Calculated properties

[DFT-LDA] delafossite cuprous ferrite (R-3m) (remark: without LO-TO splitting): highest-frequency Γ mode without LO–TO splitting = 705 cm⁻¹ [expt.: highest zone-centre phonon = 692 cm⁻¹ (delafossite 3R rhombohedral, single crystal, 300 K, polarized micro-Raman)]
[r2SCAN+D4] Ba4Ge3S9Cl2 (P6_3): ΔH_f = -1.63 eV per atom
[HSE06, Reuss's bound, as under hydrostatic pressure] tetragonal TlInSe2 (I4/mcm): compression modulus = 24 GPa
[r2SCAN0] Cr3Si-type Mo3Al: ΔH_f = -0.27 eV per atom